Simulation summary

Ga1 Y1(110) surface in Pm-3m by r²SCAN => surface energy 1.00 J/m²
B1 Li1 O4 Si1 in I-4 by DD-r2SCANH => calculated band gap 11.03 eV
CsInZr2O6 in P-31m, (0001) surface by r2SCAN+rVV10 => ionization energy 4.63 eV
CrB-type LuGa(111) surface by PBE => surface energy 1.11 J/m²
Na-doped SnO (10^19.7 cm⁻³) grown at 700 °C with an anion share of 1 by our DFT code (r2SCAN) => log10 of the holes per cm³ 19.72, log10 of the compensating charge per cm³ 14.29, log10 of the solubility per cm³ 20.13, supersaturation -0.140 eV
Cs1 H3 Sr1 in Pm-3m by r²SCAN => density 3.22 g/cm³, energy above competing phases 23 meV/atom, cohesive energy 2.38 eV/atom
B1 Cd1 Hf1 in P-3m1 by r²SCAN => mean surface energy of the equilibrium shape 1.49 J/m², share of the equilibrium shape on its main form of face 39 %, flatness of the equilibrium shape 1.65, elongation of the equilibrium shape 1, sphericity of the equilibrium shape 0.89, formation energy of a 5 nm particle -0.363 eV per atom
Ba3 Li3 P2 Zn2 in R3m by r²SCAN => volume 26.1 Å³ per atom
Ge knocked out of GaP at +2% strain by PBEsol Born-Oppenheimer dynamics => displacement threshold 8.89 eV
Ba3 O5 Zr1 in I4/mcm by r²SCAN => formation energy -3.10 eV per atom
I2 Mg1(01-11) surface in P-3m1 by r2SCAN+rVV10 (remark: perhaps lowered by a distortion) => surface energy 0.03 J/m²
1T-PtTe2 by r2SCAN+rVV10 => calculated band gap 0.00 eV; vs measured: PtTe2 (layered 1T, P-3m1): band gap 0.5 eV (monolayer, scanning tunneling spectroscopy)
Zn-doped GaAs (10^18.5 cm⁻³) grown at 850 °C with an anion share of 0 by VASP (PBEsol with hybrid band edges) => log10 of the holes per cm³ 18.50, acceptor level 0.0223 eV, log10 of the compensating charge per cm³ 14.39, supersaturation -0.364 eV
O1 Pb1 in P63mc by HSE06 => calculated band gap 2.23 eV; vs measured: O1 Pb1 (phase not stated): band gap 1.9 eV (298 K)
GaAs with 20% GaP, doped with 10^17.23 cm⁻³ Be, grown at 650 °C with anion share 0.4 and 10^−1 bar of hydrogen, annealed at 550 °C by VASP (PBEsol with hybrid band edges) => log10 of the holes per cm³ 17.20, log10 of the solubility per cm³ 19.38, supersaturation -0.785 eV
As1 Np2 Sb1 in R-3m by r²SCAN => magnetic moment 1.99 μB per atom
Si: silicon with 1 C, 1 P and 1 H added, and 1 Si removed, in charge state +2, structure c71c86 by our DFT code (PBEsol) => energy from the start -1.19 eV
P2 Pt3(11-20) surface in P6/mmm, same facet, different termination by r²SCAN => surface energy 0.99 J/m²
orthorhombic SrSnO3 in Pnma by the study of doping limits (r2SCAN, against HSE06's band edges) => p-type doping limit above the valence-band top 0.83 eV, n-type doping limit below the conduction-band bottom -1.04 eV
TbMgRh in P-62m by r²SCAN (remark: 4f levels left out) => calculated band gap 0.00 eV
aluminum-doped 4H-SiC with a doping concentration of 10^20 cm⁻³, annealed at 1200 °C after growth at 2200 °C, an anion share of 1 and a hydrogen pressure of 10^−1 bar by HSE06 defect energies in mass action (remark: hydrogen from H2 or its compound with the anion, whichever gives it the lower chemical potential; in holes, at the solubility limit) => log10 of the doping limit per cm³ 19.38
Hg1 O4 Y2 in P-3m1, Ca_Y by the study of a defect (r2SCAN, against HSE06's band edges, with one trapped carrier's self-interaction removed) => defect's formation energy in mid-gap, under the growth that favours it 1.13 eV
Cu1 Rh2 Ti1(111) surface in P4/mmm by r²SCAN => surface energy 2.17 J/m²
Ca1 Pd3 in R-3m, B_i by r²SCAN => binding energy of one added B atom 0.38 eV, volume that one added B atom takes up 12.1 Å³, change of the cell's net moment with one B atom added 0.00 μB